First-principles data

* WSSe, two-dimensional structure, -1.6% biaxial strain in its plane: GGA-PBEsol (remark: without LO-TO splitting) highest zone-center phonon frequency 425 cm-1
* CsInClBr (P4mm): GGA-PBEsol (remark: without LO-TO splitting) highest zone-center phonon frequency 133 cm-1
* HfWN₂ (P3m1): PET-OMat-S (machine-learned potential) (remark: without LO-TO splitting) highest zone-center phonon frequency 585 cm-1
* rutile titanium dioxide: GFN1-xTB (tight binding) (remark: without LO-TO splitting) highest zone-center phonon frequency 669 cm-1; vs lab value: highest zone-centre phonon = 828 cm⁻¹ (300 K, polarised Raman)
* GaBCO, two-dimensional structure, on the lattice of AlBCO: LDA (remark: without LO-TO splitting) highest zone-center phonon frequency 1088 cm-1
* CsRbW₄N₁₂ (F4̄3m): PET-OMAD-S (machine-learned potential) (remark: without LO-TO splitting) highest zone-center phonon frequency 859 cm-1
* InGaAlSb₃ (P3m1): LDA (remark: without LO-TO splitting) highest zone-center phonon frequency 321 cm-1
* HfWO4 (P4/mmm): PET-MAD-S 1.6 (machine-learned potential) (remark: without LO-TO splitting) highest zone-center phonon frequency 680 cm-1
* Sb₃As (R3̄m), +3% biaxial strain in the (0001) plane, other dimensions held: LDA (remark: without LO-TO splitting) highest zone-center phonon frequency 173 cm-1
* GeSi₃O₈ (Immm), +0.75% biaxial strain in the (001) plane: GGA-PBEsol (remark: without LO-TO splitting) highest zone-center phonon frequency 893 cm-1
* beta-tin silicon (I4₁/amd), +2.4% uniaxial strain along [110], other dimensions held: GFN1-xTB (tight binding) (remark: without LO-TO splitting) highest zone-center phonon frequency 274 cm-1; vs lab value: unstrained Si (Fd-3m): highest zone-centre phonon = 520 cm⁻¹ (Raman scattering)
* RuNi (P4/mmm), +3% uniaxial strain along [100]: LDA (remark: without LO-TO splitting) highest zone-center phonon frequency 247 cm-1
* BaCaZr₂O₆ (Pmm2): GGA-PBE (remark: without LO-TO splitting) highest zone-center phonon frequency 720 cm-1
* CuPt-ordered GaAlAs₂ (R3m), -3% uniaxial strain along [1-100]: PET-OMat-S (machine-learned potential) (remark: without LO-TO splitting) highest zone-center phonon frequency 356 cm-1
* InGaSe₂ (R3m): r2SCAN+D3(BJ) (remark: without LO-TO splitting) highest zone-center phonon frequency 269 cm-1
* Pb₂SnTiO₆ (R3m): GGA-PBEsol (remark: without LO-TO splitting) highest zone-center phonon frequency 775 cm-1
* BiSbSeTe₂, two-dimensional structure, +3.2% uniaxial strain in its plane, at right angles to a shortest lattice vector: GGA-PBE (remark: without LO-TO splitting) highest zone-center phonon frequency 168 cm-1
* SiGe (Pmm2), -1.5% biaxial strain in the (001) plane: Tersoff (force field) (remark: without LO-TO splitting) highest zone-center phonon frequency 518 cm-1; vs lab value: Si0.5Ge0.5 (diamond-type random alloy, Fd-3m): highest zone-centre phonon = 490 cm⁻¹ (film, 300 K, Raman scattering)
* CsCuH2O2 (C2): GGA-PBEsol (remark: without LO-TO splitting) highest zone-center phonon frequency 3588 cm-1
* HfCo₂ (Fd3̄m): GGA-PBEsol (remark: without LO-TO splitting) highest zone-center phonon frequency 327 cm-1
* NiCoAl2 (R3m): EAM (force field) (remark: doubtful: it relaxed to a cell whose proportions differ from the given one's by over 8%; without LO-TO splitting) highest zone-center phonon frequency 313 cm-1
* RbLi₂CaSe₄ (I4mm): PET-OMat-S (machine-learned potential) (remark: without LO-TO splitting) highest zone-center phonon frequency 435 cm-1
* SnGeO₄ (Cmmm): rev-vdW-DF2 (remark: without LO-TO splitting) highest zone-center phonon frequency 731 cm-1
* AgCu₄In (P6̄m2): MACE-MPA-0 (machine-learned potential) (remark: without LO-TO splitting) highest zone-center phonon frequency 203 cm-1